Computed values

formula & space group & system & measured & functional & volume per atom [Å³ per atom] \\
\hline
cobalt nickel silicide (Co3NiSi8) & I4/mmm & - & - & PBE & 12.9 \\
tantalum vanadium oxide (Ta3VO10) & Pm & at 6 GPa & - & PET-OMat-S (machine-learned potential) & 13.1 \\
W6ZnSiSe6 & P-6 & at 9 GPa & - & PET-OMAD-S (machine-learned potential) & 16.4 \\
TaMn2 & P63/mmc & - & volume = 13.26 Å³/atom (diffraction) & RPBE & 13.4 \\
intermetallic AuHgPb8 & C222 & - & - & PBE & 31.2 \\
ordered Ga0.5Al1.5O3 & R-3 & - & - & PBE & 9.6 \\
Sr2TiSnO6 & I4/m & -0.5% biaxial strain in the (001) plane & - & rigid-ion Morse (force field) & 12.7 \\
Sr2InSbN4 & C2/m & +1.5% biaxial strain in the (001) plane & - & PET-OMat-S (machine-learned potential) & 15.1 \\
cubic caesium lead chloride & Pm-3m & - & volume = 35.22 Å³/atom (diffraction) & SCAN & 35.9 \\
lithium fluoride & - & - & volume = 8.17 Å³/atom (diffraction) & PBEsol & 8.0 \\
yttrium aluminum nitride (Y2AlN3) & C2/m & - & - & PBE & 13.2 \\
gold copper germanide (AuCu3Ge4) & P2/m & +1.5% uniaxial strain along [100] & - & PBEsol & 16.2 \\
CdGa2Se4 & Fd-3m & - & CdGa2Se4 (I-4): volume = 25.28 Å³/atom (diffraction) & SevenNet-l3i5 (machine-learned potential) & 24.4 \\
copper silver sulfide & Cmcm & -2.4% biaxial strain in the (010) plane & unstrained AgCuS (Cmcm): volume = 18.00 Å³/atom (diffraction) & PBE & 18.6 \\
gamma-copper monoiodide & - & started as Pc & volume = 27.74 Å³/atom (diffraction) & PBE+D3(BJ) & 26.6 \\
rutile-type zirconium(IV) oxide & - & - & ZrO2 (P21/c): volume = 11.72 Å³/atom (diffraction) & PBEsol & 12.7 \\
2H-gallium(III) antimonide & - & - & - & PBEsol & 28.5 \\
intermetallic Fe2PtNi & Pmmm & - & - & PET-OMat-S (machine-learned potential) & 12.7 \\
α-caesium lead bromide & - & -1% biaxial strain in the (111) plane & unstrained CsPbBr3 (Pm-3m): volume = 40.45 Å³/atom (diffraction) & SCAN & 41.1 \\
δ-AuSn & P63/mmc & - & volume = 22.35 Å³/atom (diffraction) & PBE & 24.1 \\
ordered CdZr0.5Ti0.5O2S & I4mm & - & - & LDA & 15.4 \\
ordered In0.5Al0.5P0.5As0.5 & Pmm2 & - & - & PET-MAD-S 1.6 (machine-learned potential) & 24.2 \\
Cu2SnWO6 & R-3 & - & - & PET-MAD-S 1.6 (machine-learned potential) & 10.9 \\
fluorite-type cobalt disilicide & Fm-3m & - & volume = 12.87 Å³/atom (diffraction) & LDA & 12.2 \\